Simulation summary

| formula | space group | system | functional | computed minimum vertical gap between the valence and conduction bands [eV] | experimental value |
|---|---|---|---|---|---|
| wurtz-stannite AgCd$_2$GaS$_4$ | - | r²SCAN-relaxed geometry | r²SCAN0 | 3.16 | optical gap 2.15 eV (orthorhombic, 300 K) |
| LiMgVO$_4$ (lithium magnesium vanadium oxide) | Cmcm | - | BLYP | 3.49 | band gap 3.43 eV (powder, UV-Vis diffuse reflectance) |
| Pb$_4$(BO$_3$)$_2$(SO$_4$) | P2$_1$/c | - | HSE06, corrected for spin-orbit coupling | 4.09 | band gap 4.03 eV (monoclinic) |
| CsCl-type CsAu | Pm-3m | on the r2SCAN structure | HISS | 1.76 | - |
| Rb2Zn3(SeO3)4 | P21/c | on the r2SCAN structure | G0W0@r²SCAN | 7.08 | - |
| zinc blende BeS | - | r²SCAN-relaxed geometry | r²SCAN0 | 7.90 | - |
| CuAlTe2 | I-42d | - | r²SCAN+rVV10, corrected for spin-orbit coupling | 1.55 | band gap 2.06 eV |
| β-PbO$_2$ | P4$_2$/mnm | - | DFT-HSE06 | 0.40 | - |
| Ga$_4$SnS$_7$ (gallium tin sulfide) | Pc | r²SCAN-relaxed geometry | r²SCANh | 3.51 | band gap 3.1 eV |
| Ba$_2$BiInS$_5$ (barium bismuth indium sulfide) | Cmc2$_1$ | - | HSE06, corrected for spin-orbit coupling | 2.50 | - |
| δ-CsPbI3 | Pnma | on the r2SCAN+rVV10 structure | B3LYP | 3.64 | - |
| K$_2$PdSe$_{10}$ (potassium palladium selenide) | Pbam | r2SCAN+rVV10 optimized structure | HISS | 1.95 | - |
| SnP2S6 | R3 | - | BEEF-vdW | 1.38 | - |
| Na$_2$Ti$_6$O$_{13}$ (sodium titanium oxide) | C2/m | r²SCAN-relaxed geometry | r²SCAN0 | 5.71 | band gap 3.5 eV (powder) |
| Al$_2$SiO$_4$(OH)$_2$ | Pnma | - | r²SCAN0 | 9.00 | - |
| Li$_2$O (lithium oxide) | Fm$\bar{3}$m | r²SCAN-relaxed geometry | HSE06 with spin-orbit coupling | 7.15 | - |
| half-Heusler TiPtSn | F-43m | - | DFT (LDA) | 1.56 | - |
| olivine-type BeAl$_2$O$_4$ | - | r²SCAN-relaxed geometry | evGW0 | 10.30 | band gap 9.0 eV (single crystal, 300 K, estimate from VUV reflection and luminescence excitation spectra) |
| LuN | Fm-3m | on the r2SCAN structure | HSE06 with spin-orbit coupling | 1.43 | smallest direct gap 1.55 eV (optical absorption edge) |
| Na$_2$MnGe$_2$Se$_6$ | I4/mcm | r2SCAN+rVV10 optimized structure | HISS | 2.79 | - |
| zircon-type LuVO4 | I41/amd | on the r2SCAN structure | DD-RSH-CAM with spin-orbit coupling | 5.99 | band gap 3.8 eV (single crystal) |
| cadmium ferrite (CdFe$_2$O$_4$) | - | geometry optimized at the r²SCAN+U level | B3LYP | 3.37 | CdFe2O4 (alloy, Fd-3m): smallest direct gap 2.1 eV (film, 130 nm, optical absorption) |
| InNbO4 | P2/c | - | r²SCAN0 | 6.20 | - |
| EuGa$_2$Se$_4$ (europium gallium selenide) | Fddd | - | BLYP | 0.16 | - |